Compound & Space group & System & Functional & Remark & Result & measured \\
\hline
NbWO$_4$ & #65 & - & PET-OMAD-S (machine-learned potential) & - & minimum optical phonon frequency ω$_{min}$ at the Γ point (imaginary modes negative) 130.3 1/cm & - \\
KNb4O5F & P4/mmm & +3.6% shear strain between [100] and [001] & r²SCAN & - & mean nearest-neighbour distance 2.162 angstrom; minimum first-shell distance around F 2.196 angstrom; maximum first-shell bond length around fluorine 2.196 angstrom & - \\
TiPtSe$_4$ & #10 & P = 4 GPa & DFT-LDA & - & theoretical VBM–CBM gap 0.00 eV & - \\
tetragonal PbTiO3 & P4mm & +1% biaxial strain in the (110) plane & r²SCAN0 & doubtful: the step to a band edge, which was taken from another method's bands, may not hold here & theoretical E$_g$^dir 4.685 eV & - \\
BiSb & #160 & [0001] axis strained uniaxially by +4.5% & DFT-LDA & - & minimum optical phonon frequency ω$_{min}$ at the Γ point (imaginary modes negative) 94.92 1/cm & - \\
HgCoF$_5$ & #14 & - & PBE+U & - & mean atomic volume 14.8 A^3/atom & - \\
Zr$_2$TiN$_3$ & #12 & C2/m site ordering, fraction of unlike pairs = 44% & PET-OMat-S (machine-learned potential) & - & heat of formation -1.76 eV atom⁻¹ & - \\
CrTi6C4Ge & P-6m2 & - & GGA-PBE & - & heat of formation -0.69 eV atom⁻¹ & - \\
W$_2$Mo$_3$N$_5$ & #187 & [0001] axis strained uniaxially by +0.8% & r²SCAN+rVV10 & doubtful: it includes the strain energy of another functional's geometry & strain energy 2.473 meV per atom & - \\
AlB$_2$N$_3$ & #42 & P = 2 GPa & r²SCAN+rVV10 & - & mean atomic volume 9.6 A^3/atom & - \\
ScHfSi & #194 & - & WC & - & heat of formation -0.56 eV atom⁻¹ & - \\
chalcopyrite MgSiP$_2$ & #122 & - & GGA-PBEsol & - & mean atomic volume 20.7 A^3/atom & volume 20.65 Å³/atom (diffraction) \\
TaVO5 & I4mm & - & TPSS & doubtful: it includes the strain energy of another functional's geometry & heat of formation -2.35 eV atom⁻¹ & - \\
PbSi9 & I-4m2 & - & MACE-MPA-0 (machine-learned potential) & - & G$_{VRH}$ 32.80 GPa; modulus of elasticity (Hill average) 85.63 GPa; C$_{11}$ 128.8 GPa; C$_{12}$ 31.69 GPa; C$_{13}$ 57.79 GPa; C$_{33}$ 107.5 GPa & - \\
Sr2ZrTiO6 & P4/mcc & - & GGA-PBEsol & - & mean atomic volume 12.8 A^3/atom & - \\
Fe$_2$PtNi & #139 & - & EAM (force field) & - & G$_{VRH}$ 45.18 GPa; modulus of elasticity (Hill average) 124.7 GPa; C$_{11}$ 187.0 GPa; C$_{12}$ 164.2 GPa; C$_{13}$ 162.5 GPa; C$_{33}$ 213.8 GPa & - \\
MgCuO2 & Pmn2_1 & - & GGA-PBEsol & - & heat of formation -1.54 eV atom⁻¹ & - \\
hcp Cd & P63/mmc & - & RPBE & - & density of electronic states g(E) within roughly 0.2 eV on either side of the Fermi level 0.325 states/eV per atom; mean Fermi speed 11.64 10⁵ m/s; free-carrier plasma energy averaged over all directions 8.094 eV; Drude plasma frequency for light polarized in the basal plane 8.108 eV; Drude plasma frequency for light polarized along c 8.065 eV; orientationally averaged ρλ figure of merit 10.23 10⁻¹⁶ Ω m² & - \\
zincblende CdS & - & P = 4 GPa & GGA-PBE & - & mean atomic volume 24.8 A^3/atom & CdS (F-43m) at ambient pressure: volume 24.81 Å³/atom (diffraction) \\
Zn$_4$SeS$_3$ & #215 & P = 15 GPa & WC & - & theoretical VBM–CBM gap 2.17 eV & - \\
PtS$_2$ & - & two-dimensional crystal, in-plane strain: +2.4%, biaxial & PET-MAD-S 1.6+D3(BJ) (machine-learned potential) & - & minimum optical phonon frequency ω$_{min}$ at the Γ point (imaginary modes negative) 281.9 1/cm & - \\
WMoIrAg & #25 & +1.6% [100] uniaxial strain, lateral dimensions fixed & PET-OMat-S (machine-learned potential) & - & strain energy 5.138 meV per atom; uniaxial stress σ (positive in tension) 6.363 GPa & - \\
GeSi$_3$ & #160 & +2.4% biaxial strain parallel to (0001), zero out-of-plane strain & GGA-PBEsol & - & average in-plane stress (tensile positive) 4.793 GPa & - \\
SnSi$_3$ & #160 & at the lattice parameters of GeSi$_3$ & SevenNet-0 (machine-learned potential) & without LO-TO splitting & highest optical phonon frequency at Γ 471 1/cm & - \\